| compound | space group | system | method | remark | result | observed |
|---|---|---|---|---|---|---|
| MnNi4Au | P-1 | on the lattice of MnPd4Au | HSE03 | - | density of states within about 0.4 eV of the Fermi level 0.355 states/eV per atom; spin polarisation near the Fermi level -17.79 %; largest spin moment on one atom 4.533 μB | - |
| Rb2LaBiS4 | P2/m, monoclinic | under 1 GPa pressure | rSCAN | - | electron effective mass 0.42 electron masses | - |
| Sr3TiPbO7 | I4mm, tetragonal | - | r2SCAN | - | hole mass (harmonic mean over directions) 0.574 m_e | - |
| Sn2Si4GeC | Pm, monoclinic | under 4.5 GPa pressure | PBEsol | - | volume 19.7 Å³ per atom | - |
| ordered Ba0.5Sr0.5O2 | C2/m, monoclinic | - | SevenNet-0 (machine-learned potential) | - | formation energy -1.89 eV per atom | - |
| SrNiIrSn2 | P4/nmm, tetragonal | - | PBEsol+DMFT | - | calculated band gap 0.00 eV | - |
| C4H11NO2 | P21/c, monoclinic | under 1.5 GPa pressure | HSE06+D3(BJ) | - | calculated band gap 7.05 eV | - |
| C12H6Se6 | C2/c, monoclinic | - | r2SCAN+D4 | - | volume 15.3 Å³ per atom | volume 16.01 Å³/atom (295 K, diffraction) |
| AcLaTl2Te3Se | Cm | Cm order with 50% unlike pairs | r2SCAN | - | electron effective mass 0.78 electron masses | - |
| Ta3Pt4Cu | Pmmm, orthorhombic | - | r2SCAN | - | density of states within about 0.2 eV of the Fermi level 0.549 states/eV per atom | - |
| ZrTiGe | P-62m, hexagonal | under 15 GPa pressure | r2SCAN | - | volume 16.9 Å³ per atom | - |
| Zr4Co5Ag3Sn4 | P-43m, cubic | - | PBEsol | - | bulk modulus 152 GPa | - |
| scheelite-type SrWO4 | - | - | DD-RSH-CAM | - | calculated smallest direct gap 7.776 eV | - |
| LiBi2NbSe6 | C2/m | - | GW (G0W0 from r2SCAN) | doubtful | calculated band gap 0.76 eV | - |
| YCu2Si2 | I4/mmm, tetragonal | under 16 GPa pressure | PBEsol+SOC | - | calculated band gap 0.00 eV | - |
| double perovskite NaLa2TaO6 | - | +2.4% equibiaxial strain in (100) | PBEsol | - | volume 14.1 Å³ per atom | - |
| Pb3P2Se6 | P-3 | +2% uniaxial strain along [1-100], other dimensions held | SCAN0 | - | calculated band gap 2.10 eV | - |
| A15 Mo3Ga | - | - | MACE-MPA-0 (machine-learned potential) | - | volume 15.4 Å³ per atom | volume 15.11 Å³/atom (300 K, diffraction) |
| ZnFe2CrO6 | R3 | - | PBEsol | - | formation energy -1.51 eV per atom | - |
| Mg2Ti4CN | P-3m1 | -1% uniaxial strain along [0001] | r2SCAN | - | mean transverse strain 0.092 % | - |
| RaCaScNbO6 | F-43m, cubic | - | LAK | doubtful | electron effective mass 0.71 electron masses | - |
| BaPtIrGa2 | I-4m2, tetragonal | - | LAK | - | density of states within about 0.2 eV of the Fermi level 0.369 states/eV per atom | - |
| TaAu6Ni2 | C2/m, monoclinic | - | r2SCAN | - | formation energy -0.01 eV per atom | - |
| RbK4LiAs2 | R-3m | - | r2SCAN0 | - | calculated smallest direct gap 2.118 eV | - |